Crystal & Space group & System & Theory & Remark & Result & experimental value \\
\hline
tetragonal Pb$_{5}$S$_{2}$SeTe$_{2}$ & No. 107 & - & GW (G0W0@r2SCAN) & - & calculated direct band gap 1.011 eV; optical transition energy (median) 2.921 eV & - \\
monoclinic AsS & No. 15 & - & HSE06+D3(BJ) & - & calculated direct band gap 2.264 eV; hole effective mass (harmonic mean over directions) 0.681 m0 & - \\
PF3 & Ama2 & +1.5% biaxial strain in the (100) plane & PBEsol+D3 & - & calculated direct band gap 5.905 eV & - \\
monoclinic Se & No. 15 & +0.5% biaxial strain in the (001) plane & r2SCAN+D3(BJ) & - & calculated direct band gap 1.162 eV & unstrained Se (P3221): smallest direct gap 1.95 eV (at an unstated temperature) \\
α-V$_{2}$O$_{5}$ & No. 59 & +1.5% shear strain between [001] and [010] & rSCAN & - & calculated direct band gap 2.265 eV & unstrained V2O5 (Pmmn): smallest direct gap 2.3 eV (powder, diffuse reflectance) \\
monoclinic AlNbO$_{4}$ & No. 13 & - & GW (G0W0@r2SCAN) & - & calculated direct band gap 5.127 eV & - \\
monoclinic Ag$_{3}$HfBr$_{7}$ & No. 8 & - & GGA-PBEsol & - & calculated direct band gap 2.388 eV & - \\
monoclinic CoSeCl & No. 12 & - & MS-B86bl & - & calculated direct band gap 1.333 eV & - \\
rhombohedral ZnSc$_{2}$SnO$_{6}$ & No. 146 & - & DD-r2SCANH & - & calculated direct band gap 5.686 eV; optical transition energy (median) 10.72 eV & - \\
orthorhombic Cu$_{2}$ZnSiSe$_{4}$ & No. 31 & -1% biaxial strain in the (010) plane & r2SCANh & - & calculated direct band gap 1.674 eV & unstrained Cu2ZnSiSe4 (wurtz-stannite, Pmn21): smallest direct gap 2.35 eV (300 K) \\
tetragonal AgCuHgGeS$_{4}$ & No. 82 & - & sX-LDA & - & calculated direct band gap 1.126 eV & - \\
C6Cl4O2 & P21/c & +1.5% biaxial strain in the (001) plane & HSE06+D3 & - & calculated direct band gap 2.644 eV & - \\
MgCdS2 & P-4m2 & - & r²SCAN & - & calculated direct band gap 2.633 eV & - \\
beta-Li$_{3}$TaO$_{4}$ & - & +2% uniaxial strain along [001] & DD-RSH-CAM & - & calculated direct band gap 7.825 eV & unstrained Li3TaO4 (C2/c): smallest direct gap 4.85 eV (diffuse reflectance) \\
trigonal Ba$_{2}$PbTe$_{3}$ & No. 164 & -2% biaxial strain in the (0001) plane & HSE & - & calculated direct band gap 2.453 eV; hole effective mass (harmonic mean over directions) 0.609 m0; E$_{strain}$ 5.253 meV/atom; average in-plane stress (σ$_{xx}$ + σ$_{yy}$)/2 (tensile > 0) -1.000 GPa & - \\
trigonal PbZn$_{2}$SeTe$_{2}$ & No. 156 & - & r²SCAN & - & calculated direct band gap 1.318 eV & - \\
orthorhombic CaCuO$_{2}$ & No. 65 & at 8 GPa & HSE12 & doubtful & calculated direct band gap 0.580 eV & - \\
AlB2N3 & P63mc & - & r²SCAN & - & calculated direct band gap 5.782 eV & - \\
hexagonal MoSi$_{2}$ & - & +1.6% biaxial strain in the (10-10) plane & rSCAN & - & calculated direct band gap 0.670 eV & - \\
monoclinic C$_{6}$H$_{2}$Cl$_{2}$O$_{4}$ & No. 14 & at 3 GPa & rVV10 & - & calculated direct band gap 0.752 eV & - \\
trigonal Hf$_{4}$TiS$_{5}$Se$_{5}$ & No. 156 & +2% biaxial strain in the (0001) plane & r2SCANh & - & calculated direct band gap 0.943 eV & - \\
monoclinic Ga$_{2}$Al$_{4}$P$_{3}$As$_{3}$ & No. 6 & - & r²SCAN & - & calculated direct band gap 1.729 eV & - \\
trigonal LiRhSe$_{2}$ & No. 164 & at 4 GPa & HSE & - & calculated direct band gap 1.416 eV & - \\
monoclinic CsK$_{2}$Ag$_{3}$C$_{6}$ & No. 12 & - & HSE12 & - & calculated direct band gap 4.108 eV & - \\
Cu2MgI4 & Cmmm & - & HSE & - & calculated direct band gap 1.075 eV & - \\
Cd3Zn3S4Se2 & C2/m & on the lattice of Cd3Sn3S4Se2 & N12-SX & - & calculated direct band gap 1.262 eV & - \\
trigonal Ga$_{3}$B$_{3}$As$_{4}$Sb$_{2}$ & No. 156 & - & HSEsol & - & calculated direct band gap 0.555 eV & - \\
tetragonal OsO$_{4}$ & No. 121 & at 4 GPa & MVS & - & calculated direct band gap 3.696 eV & - \\
cubic GaP & No. 205 & - & HSE & - & calculated direct band gap 0.904 eV & GaP (F-43m): smallest direct gap 2.76 eV (300 K) \\
tetragonal LaScAl$_{2}$O$_{6}$ & No. 123 & +1.5% shear strain between [100] and [001] & B3LYP & - & calculated direct band gap 3.997 eV & - \\
monoclinic C$_{6}$H$_{4}$ClNO & No. 4 & -1% biaxial strain in the (100) plane & HSE06+D3(BJ) & - & calculated direct band gap 2.106 eV & - \\
trigonal ZrAs$_{2}$O$_{6}$F$_{2}$ & No. 164 & - & B1WC & - & calculated direct band gap 5.620 eV & - \\